TiO(SO4) (P2_12_12_1, no. 19) was studied in r²SCAN+rVV10, where its formation energy equals -2.3 eV atom⁻¹. Experimentally, TiO(SO4) (phase not stated) has a formation enthalpy of -1637 kJ/mol (298 K).
RhIrO4 (P21/c) was studied in DFT (PBEsol), where its formation energy equals -0.9 eV atom⁻¹.
Within r2SCAN meta-GGA, Rb3LuGe3O9 (C2, no. 5) is found to have a formation energy of -2.2 eV atom⁻¹.
K2Cu5P3 (R3m) was studied in r²SCAN+rVV10, where its formation energy equals -0.3 eV atom⁻¹.
Within r2SCAN meta-GGA, RbK2(TeO3)F (Cm, no. 8) is found to have a formation energy of -1.9 eV atom⁻¹.
Sc4Pd3Si5 (Pm) was studied in r2SCAN meta-GGA, where its formation energy equals -0.9 eV atom⁻¹.
Within HSE06 hybrid DFT, LiCaAs (Pnma, no. 62) is found to have a formation energy of -1.2 eV atom⁻¹.
Within r2SCAN meta-GGA, ordered BaIn1.5Ga2.5 (P-4m2, no. 115) is found to have a formation energy of -0.5 eV atom⁻¹.
Li2Ti2O5 (Ccc2, no. 37) was studied in r2SCAN meta-GGA, where its formation energy equals -2.9 eV atom⁻¹.
LiCaSn4 (P4/mmm) was studied in r2SCAN meta-GGA, where its formation energy equals -0.3 eV atom⁻¹.
Bi2Ge3O9 (P6_3/m, no. 176) was studied in r2SCAN meta-GGA, where its formation energy equals -1.7 eV atom⁻¹.
Within r²SCAN+rVV10, LiBO2 (C2, no. 5) is found to have a formation energy of -2.5 eV atom⁻¹. As measured, LiBO2 (P21/c) has a formation enthalpy of -1032.2 kJ/mol (298.15 K).
Within r2SCAN meta-GGA, Li2Mg2In (P4/mbm) is found to have a formation energy of -0.1 eV atom⁻¹.
Within r²SCAN+rVV10, PbLa2Se4 (I-42d, no. 122) is found to have a formation energy of -1.9 eV atom⁻¹.
Ba2Ge3Te (Cmcm, no. 63) was studied in r²SCAN+rVV10, where its formation energy equals -1.0 eV atom⁻¹.
LiGaH4 (I-4, no. 82) was studied in r2SCAN meta-GGA, where its formation energy equals -0.1 eV atom⁻¹.
CaAu (Cmcm, no. 63) was studied in r²SCAN+rVV10, where its formation energy equals -0.8 eV atom⁻¹.
SrBe3P3 (Pm-3n, no. 223) was studied in DFT (PBEsol), where its formation energy equals -0.5 eV atom⁻¹.
BaPtS6 (R-3, no. 148) was studied in r2SCAN meta-GGA, where its formation energy equals -0.8 eV atom⁻¹.
Li2ZnAl (Fm-3m, no. 225) was studied in r2SCAN meta-GGA, where its formation energy equals -0.1 eV atom⁻¹.
Within r²SCAN+rVV10, NiSe2 (P-3m1, no. 164) is found to have a formation energy of -0.3 eV atom⁻¹. Experiment gives NiSe2 (Pa-3) a formation enthalpy of -109 kJ/mol (give or take 0.044, at 298 K).
Li2CaSi3 (P2/c) was studied in r2SCAN meta-GGA, where its formation energy equals -0.3 eV atom⁻¹.
Within r2SCAN meta-GGA, Sm4O4Se3 (Amm2, no. 38) is found to have a formation energy of -3.1 eV atom⁻¹.
In2Te3S2 (Cmc2_1, no. 36) was studied in r²SCAN+rVV10, where its formation energy equals -0.4 eV atom⁻¹.